Calculated properties

[hybrid DFT (HSE06)] Cu2GeSe3 [Cc]: enthalpy of formation = -0.36 eV/atom; vs experiment: formation enthalpy = -173.9 kJ/mol (powder, 298 K, EMF with a solid Cu+ electrolyte)
[a learned potential, on a structure that the potential relaxed and DFT didn't] Tl2SiB2O6 [R-3]: equilibrium volume V0 from ML force field relaxation only (no DFT relaxation) = 13.57 Å³/atom, MLFF formation energy E_form of the MLFF-optimised structure without DFT re-optimisation = -2.255 eV/atom, machine-learned force field energy above the hull of competing phases (MLFF-optimised geometry, not optimised by DFT) = 79 meV/atom
[r²SCAN+rVV10] Co2O2(SO4)·3H2O [P1]: average volume per atom = 9.5 Å³/atom
[PBE linear response, Monte Carlo] low-temperature phase MnBi [P63/mmc], transition: Curie: TC from linear-response Jij = 697 K; vs experiment: Curie temperature = 630 K (hexagonal)
[DFT (r2SCAN)] BeAl2S4 [I-42m]: average volume per atom = 19.2 Å³/atom
[DFT (PBE)] KPF6 [R-3m]: magnetic moment = 0.00 μB/atom
[DFT (r2SCAN)] La3AsTe2 [P63/mmc]: average volume per atom = 32.7 Å³/atom
[r²SCAN+U+rVV10] W2HBr5 [Amm2]: calculated lowest direct bandgap = 3.44 eV
[r²SCANh] Rb2CoPdF6 [Fm-3m]: average volume per atom = 14.8 Å³/atom
[DFT (r2SCAN)] MnBaSi [P4mm]: average volume per atom = 27.8 Å³/atom
[DFT (r2SCAN)] LaPaO4 [I41/amd]: calculated band-gap energy = 3.28 eV
[r²SCAN+rVV10] Cs3I3O8 [Cm]: enthalpy of formation = -1.05 eV/atom
[DFT (PBE)] TiCu3LiS4 [P-43m]: ρ = 3.70 g cm⁻³, E_hull (compound itself excluded from the hull) = -52 meV/atom, cohesive energy (E_coh) = 4.15 eV/atom
[r²SCAN+rVV10] VTl2KO4 [P2_1/m]: ρ = 6.13 g cm⁻³, cohesive energy (E_coh) = 4.67 eV/atom
[DFT (r2SCAN)] U2Zr2C3N [R-3m]: ρ = 10.47 g cm⁻³, E_hull (compound itself excluded from the hull) = 23 meV/atom, cohesive energy (E_coh) = 7.18 eV/atom, density of states at the Fermi energy = 0.80 per eV per atom
[DFT (PBE)] LaF3 [Pnma]: ρ = 5.53 g cm⁻³, cohesive energy (E_coh) = 6.07 eV/atom; vs experiment: LaF3 (P-3c1): density = 6 g/cm³, cohesive energy = 6.13 eV per atom (heats of formation)